DFT results

Task: estimate the PBE result for a P(Se) center in VWS2Se2 (P-6m2, no. 187) (1 in 8).
Answer: density of states within about 0.4 eV of the Fermi energy 0.338 states/eV per atom, degree of spin polarisation around E_F 6.97 % and maximum atom-resolved spin moment 0.838 μB

Q: What does r2SCAN give for an O(N) center (site 3 of 4) in tantalum niobium nitride Ta5NbN6 (Pmm2, no. 25) (1 in 12)?
A: The substitution energy E_sub is -0.55 eV.

Task: estimate the PBE result for CrMnB8 (C2/m).
Answer: calculated bandgap 0.00 eV

Q: What does PBE give for a bcc potassium(111) slab (21.2 Å film)?
A: The E_vac − E_F is 2.20 eV.
In experiments on K (Im-3m), the work function is 2.2 eV (value at 0 K).

Task: estimate the PBE+D3(BJ) result for LaYGeI2 (R3m) (remark: without LO-TO splitting).
Answer: highest phonon wavenumber at q = 0 (without LO–TO splitting) 200 cm-1

Task: estimate the PBE result for the (001) surface of MnP-type WP (Pnma) (9.4 Å film).
Answer: avg. NN distance r_NN 2.457 Å, distance between the top and bottom atomic planes of the slab 8.483 Å and smallest interatomic separation 2.428 Å

Task: estimate the PW91 result for 4H-copper (P63/mmc, no. 194).
Answer: density of states within about 0.2 eV of the Fermi energy 0.301 states/eV per atom and average Fermi velocity 9.974 10⁵ m/s

Q: What does PBEsol give for a P(O) center in B1 magnesium oxide (1 in 16)?
A: The unit-cell edge length a is 4.308 Å, the mean dopant–neighbour distance over the 6 closest atoms is 2.335 Å and the volume change per atom is 7.146 %.

Q: What does PBE give for a rock-salt sodium chloride(110) slab (6.0 Å film)?
A: The surface energy per unit area is 0.34 J m⁻².
Measurements on NaCl (Fm-3m) find a surface energy of 0.3 J/m² (experimental).

Q: What does r2SCAN+D3(BJ) give for a 4H-germanium(10-10) slab (P63/mmc, no. 194) (6.9 Å film, hydrogen-capped)?
A: The calculated bandgap is 1.25 eV.

Q: What does HSE06 give for alpha-sodium disulfide?
A: The calculated minimum direct band gap is 2.836 eV.

Task: estimate the r2SCAN result for a (001)-oriented surface of tantalum disilicide (TaSi2) (I4/mmm, no. 139) (8.2 Å film).
Answer: E_vac − E_F 4.17 eV
In the lab, TaSi2 (P6222) shows a work function of 4.71 eV (298 K).

Task: estimate the PW91 result for a ZnK4PAs(11-20) slab (R3m, no. 160) (14.1 Å film) (remark: doubtful: it includes the strain energy of another functional's geometry).
Answer: surface energy per unit area 0.36 J m⁻²

Task: estimate the r2SCAN result for an In(Ti) center in TiMg2GeO6 (R3, no. 146) (1 in 4).
Answer: net spin magnetic moment per cell 1 μB and maximum atom-resolved spin moment 0.111 μB

Q: What does PBE give for Ni2GaBi (Pmn21)?
A: The density of states within about 0.2 eV of the Fermi energy is 0.612 states/eV per atom.

Task: estimate the r2SCAN result for a Mg(Ag) center (site 3 of 8) in silver tin antimonide Ag12Sn3Sb (Pmm2, no. 25) (4.17% Mg).
Answer: unit-cell edge length a 4.801 Å, lattice constant b 6.048 Å, c-axis length 10.50 Å, mean dopant–neighbour distance over the 12 closest atoms 2.998 Å and volume change per atom 0.322 %

Task: estimate the PET-OMAD-S (machine-learned potential) result for an Al3GaAs3Sb(010) slab (Cm, no. 8) (8.1 Å film).
Answer: surface energy per unit area 0.68 J m⁻²

Q: What does r2SCAN give for the (10-10) surface of MgCo2 (P63/mmc) (12.3 Å film) (remark: doubtful: it includes the strain energy of another functional's geometry)?
A: The surface energy per unit area is 1.57 J m⁻².

Task: estimate the r2SCAN result for MoCr2Si6 (C222).
Answer: calculated width of the largest electronic gap close to E_F 0.421 eV and calculated energy gap between occupied and unoccupied states 0.421 eV

Q: What does r2SCAN+rVV10 give for a (010)-oriented surface of titanium iridium silicide TiIrSi2 (Pmc21, no. 26) (14.0 Å film) (remark: doubtful: it includes the strain energy of another functional's geometry)?
A: The surface energy per unit area is 1.91 J m⁻².

Q: What does r2SCAN+rVV10 give for a sheet of WMoSeTe3 (Pm) (1 layer) (remark: doubtful)?
A: The CBM depth below vacuum is 3.95 eV.

Q: What does PBEsol give for a cubic strontium disilicide(001) slab (8.2 Å film) (remark: doubtful: it includes the strain energy of another functional's geometry)?
A: The surface energy per unit area is 0.96 J m⁻².

Task: estimate the PBEsol result for Al2Zr4SbP (Pm, no. 6).
Answer: density of states within about 0.4 eV of the Fermi energy 0.396 states/eV per atom and enthalpy of mixing ΔH_mix from the Pmn21 end members Zr2AlSb and Zr2AlP 15.95 meV/atom

Task: estimate the PBE result for a (11-20)-oriented surface of NiCuAl3 intermetallic (P3m1, no. 156) (4.1 Å film).
Answer: calculated bandgap 0.00 eV

Task: estimate the optB88-vdW result for a (010)-oriented surface of dimolybdenum carbide (Mo2C) (Pbcn, no. 60) (12.1 Å film).
Answer: density of states within about 0.2 eV of the Fermi energy 0.666 states/eV per atom

Q: What does HSE06 give for a (010)-oriented surface of GST (Ge2Sb2Te5) (Cm, no. 8) (12.0 Å film)?
A: The calculated minimum direct band gap is 0.885 eV.
Measurements on bulk Ge2Sb2Te5 (hexagonal, P-3m1) find an optical gap of 0.5 eV.

Q: What does LDA (VWN) give for GeCSi6 (R3, no. 146)?
A: The density of states within about 0.4 eV of the Fermi energy is 0.140 states/eV per atom.

Q: What does PBEsol give for the tungsten molybdenum germanide W2MoGe6 (C222, no. 21)?
A: The average volume per atom is 14.9 Å³/atom.

Task: estimate the PET-OMat-S (machine-learned potential) result for a Cd(Mg)^{0} center in magnesium cadmium sulfide MgCdS2 (P3m1, no. 156) (36-atom cell, from the pure elements).
Answer: E_form 1.54 eV

Task: estimate the r2SCAN result for a La3PTe2(110) slab (I4/mmm, no. 139) (12.7 Å film).
Answer: calculated bandgap 0.00 eV

Task: estimate the revPBE result for Al substituting for Si in CoNi3Si8 (Pm-3m) (1 in 16).
Answer: density of states within about 0.4 eV of the Fermi energy 0.203 states/eV per atom

Q: What does optB88-vdW give for a sheet of TaSe2 (P63/mmc) (3 layers)?
A: The E_vac − E_F is 5.57 eV.
Experiment gives TaSe2 (P63/mmc) a work function of 5.5 eV (film, 4 layers, in-situ ultraviolet photoemission).